Task: estimate the optB86b-vdW result for PbCl2-type ThS2 [Pnma].
Answer: formation enthalpy -2.13 eV per atom
Experimentally, it has a formation enthalpy of -626.3 kJ/mol (298 K).

Task: estimate the r2SCAN, corrected for spin-orbit coupling result for B33 HfPt [#63].
Answer: formation enthalpy -1.22 eV per atom
Experimentally, HfPt (Cmcm) has a formation enthalpy of -226 kJ/mol, or -1.171 eV/atom (experimental value quoted from Gachon et al.).

Q: What does DFT (PBEsol) give for LuAu2 [I4/mmm]?
A: The unit-cell edge length a is 3.618 Å and the c-axis length is 8.852 Å.
When LuAu2 (I4/mmm) is measured, a = 3.623, c = 8.875 Å (MoSi2 type).

Task: estimate the DFT (PBEsol) result for Fe$_2$(SeO$_3$)$_3$ [#176].
Answer: spin moment per Fe atom 3.60 Bohr magnetons

Task: estimate the DD-r2SCANH with spin-orbit coupling result for NaSb [#14] (on the r2SCAN+rVV10 structure).
Answer: calculated VBM–CBM gap 1.06 eV
When NaSb (P21/c) is measured, the band gap is 0.82 eV.

Task: estimate the MS2 result for Fe$_2$P [#189].
Answer: polycrystalline shear modulus G 126 GPa, isotropic modulus of elasticity E 316 GPa, Poisson's ratio (polycrystalline average) 0.258, stiffness matrix element C11 372 GPa, stiffness matrix element C12 138 GPa and stiffness matrix element C13 148 GPa

Q: What does HSEsol give for wolframite-type MnMoO$_4$ [#13]?
A: The calculated VBM–CBM gap is 2.60 eV.

Q: What does DFT (PBE) give for B3 BeSe?
A: The formation enthalpy is -0.80 eV per atom.